Computed values

Al2CTe (Pna21) by r2SCAN meta-GGA → total magnetic moment per atom 0.00 Bohr magnetons per atom
Al<sub>3</sub>Si<sub>10</sub>P<sub>3</sub> (Pmm2) by HSE06 hybrid DFT → calculated E<sub>g</sub> (direct) 1.32 eV
Ca<sub>5</sub>VO<sub>6</sub> (C2/m) by HSE06 hybrid DFT → phonon mean-free-path at a normalised accumulated thermal conductivity of 0.5 at 300 K (Peierls–Boltzmann equation, HSE06) 63.1 nm, four-phonon scattering fraction for heat-carrying phonons at 300 K (BTE, HSE06) 7.2 %
Pa<sub>3</sub>Tc<sub>2</sub>CoSn<sub>3</sub> (P-62m) by r²SCAN, from the Fermi surface → mean plasma frequency 2.07 eV
BaCu2S2 (I4/mmm), element: Ba by r2SCAN meta-GGA → lowest r2SCAN phonon frequency among zone-center optical and cell-doubling modes 50 1/cm
Li2CuTiO4 (C2/m) by r²SCAN+U → lowest zone-centre optical mode frequency 108 1/cm
CdIn2Sn (P4/mmm) by r2SCAN meta-GGA → ρ<sub>calc</sub> 7.47 g/cc, cohesive energy 2.20 eV/atom, density of states at the Fermi level 0.44 per eV per atom
CrMnCo<sub>4</sub>GaSn (P4/mmm), (113) surface by r2SCAN meta-GGA → E<sub>surf</sub> 2.03 J/m2
TcBr<sub>3</sub> (Pmmn), (011) surface by r²SCAN+rVV10 → E<sub>surf</sub> 0.13 J/m2
CoPdH<sub>2</sub> (C2/m) by r2SCAN meta-GGA → bulk modulus 145 GPa
NaAl<sub>3</sub>O<sub>6</sub>H<sub>2</sub> (R-3m) by r²SCAN, of the electrons alone, at long wavelengths → refractive index anisotropy (Δn) 0.041, real part of the refractive index 1.684
chalcopyrite CdSiSb<sub>2</sub>, temperature: 600, bands: hse06, carriers: electrons, doping: 19 by AMSET without the carriers' screening of phonons (r²SCAN's bands fitted to HSE06's, with spin-orbit coupling) → Fröhlich scattering rate for electrons in the pristine material at 600 K 8.5 per ps, AMSET thermopower at n = 10¹⁹ cm⁻³ and T = 600 K -169 μV/K
Ba<sub>4</sub>In<sub>6</sub>O<sub>13</sub> (Iba2), (001) surface by r2SCAN meta-GGA (remark: perhaps lowered by a distortion) → E<sub>surf</sub> 1.06 J/m2
BeMnO<sub>3</sub> (R-3c) by r2SCAN meta-GGA → cell volume per atom 8.2 Å^3/atom
YHf2N3 (I4/mmm), spin-orbit: if heavy by Eliashberg theory (on r²SCAN's linear response, with PBEsol's spin-orbit correction) → superconducting transition temperature from isotropic Eliashberg theory 6.4 K, anisotropic Migdal–Eliashberg critical temperature T<sub>c</sub> (r²SCAN, SOC-corrected where applicable) 6.5 K, electron-phonon coupling strength 0.69, r2SCAN logarithmically averaged phonon energy ħω_log, with the spin-orbit coupling correction if any 25.3 meV, Sommerfeld coefficient γ (r2SCAN, SOC-corrected where applicable) 5.50 mJ/(mol K²), λ<sub>L</sub> (clean limit) 38 nm
Sr(IO3)2 (P21) by r²SCAN+rVV10 → cell volume per atom 15.2 Å^3/atom [experiment: Sr(IO3)2 (P-1): volume = 16.06 Å³/atom (296 K, diffraction)]
Hf2Co3InSn (R3m) by r2SCAN meta-GGA → total magnetic moment per atom 0.00 Bohr magnetons per atom
SiBC2 (P-4m2) by phonons alone in r²SCAN, at 300 K → electron mean free path λ at 300 K (r2SCAN) 8.6 nm
CdGa<sub>4</sub>Sb<sub>4</sub>Se (R3m) by strained cells' levels (r²SCAN, without spin-orbit coupling) → CBM deformation potential E<sub>def</sub> 6.5 eV
W2SeS3 (P63/mmc) by HSE06 hybrid DFT → calculated E<sub>g</sub> (direct) 2.00 eV
Sc<sub>2</sub>GaS<sub>4</sub> (R-3m) by r2SCAN meta-GGA → formation enthalpy -1.66 eV/atom
ScOBr (Pnma) by r²SCAN+rVV10 → rigidity modulus 18 GPa, modulus of elasticity in tension 45 GPa
Be<sub>2</sub>Si<sub>7</sub>S<sub>16</sub> (I-42m), temperature: 300 by Boltzmann equation in r²SCAN → κ<sub>l</sub>,avg (300 K, phonon BTE, r2SCAN) 4.18 W/(m·K), mean relative phonon linewidth at 300 K (r2SCAN) 1.2 %, r2SCAN BTE coherent share of κ<sub>lat</sub> at 300 K 8.71 %
ε1-Cu3Ge (Pmmn) by r2SCAN meta-GGA → square root of the Fermi-surface average of v_F² 9.19 10⁵ m/s, Drude plasma frequency for E ∥ a 6.76 eV, plasma energy along the b direction 7.64 eV, plasma frequency along the c axis 6.21 eV